DFT results

GeF2 (space group Pnma, orthorhombic); r²SCAN+rVV10; volume per atom: 15.0 Å³ per atom [measured: GeF2 (P212121): volume = 16.73 Å³/atom (diffraction)]
Mn2Ba2Sb2O (space group P6_3/mmc, hexagonal); PBE; volume per atom: 27.4 Å³ per atom [measured: volume = 27.50 Å³/atom (diffraction)]
Fe3O4 (space group Cmcm, orthorhombic); r²SCAN; volume per atom: 9.6 Å³ per atom [measured: Fe3O4 (Fd-3m): volume = 10.53 Å³/atom (8 K, diffraction)]
LuNaRb2Br6 (space group P2_1/c, monoclinic); r²SCAN+rVV10; volume per atom: 33.0 Å³ per atom
ZnSO4 (space group Pc, monoclinic); PBE; volume per atom: 15.7 Å³ per atom [measured: ZnSO4 (Pnma): volume = 11.48 Å³/atom (diffraction)]
CuLuSe2 (space group P3m1, trigonal); r²SCAN+D4; volume per atom: 22.0 Å³ per atom
GdMg2Au3 (space group P-3m1); r²SCAN; volume per atom: 20.1 Å³ per atom
Fe2O3 (space group P4_2/m, tetragonal); r²SCAN+U; volume per atom: 15.9 Å³ per atom [measured: Fe2O3 (R-3c): volume = 10.06 Å³/atom (diffraction)]
PtRhFe2 (space group I4/mmm, tetragonal); r²SCAN; volume per atom: 13.7 Å³ per atom
Co3Tl2O8 (space group R-3m, rhombohedral); r²SCAN; volume per atom: 11.2 Å³ per atom
ZnMnO2 (space group Cm); r²SCAN+U; volume per atom: 12.6 Å³ per atom
PtNiCs4As4 (space group C2/m, monoclinic); r²SCAN; volume per atom: 33.3 Å³ per atom
FeMn2O6 (space group P2_1/c, monoclinic); r²SCAN+U; volume per atom: 9.5 Å³ per atom
Ti2ThN4 (space group Pmmn, orthorhombic); r²SCAN; volume per atom: 13.1 Å³ per atom
Na2CrF4 (space group P21/c); r²SCAN+U; volume per atom: 12.7 Å³ per atom [measured: volume = 12.92 Å³/atom (diffraction)]
SnHgCs2 (space group Cmcm, orthorhombic); r²SCAN; volume per atom: 46.7 Å³ per atom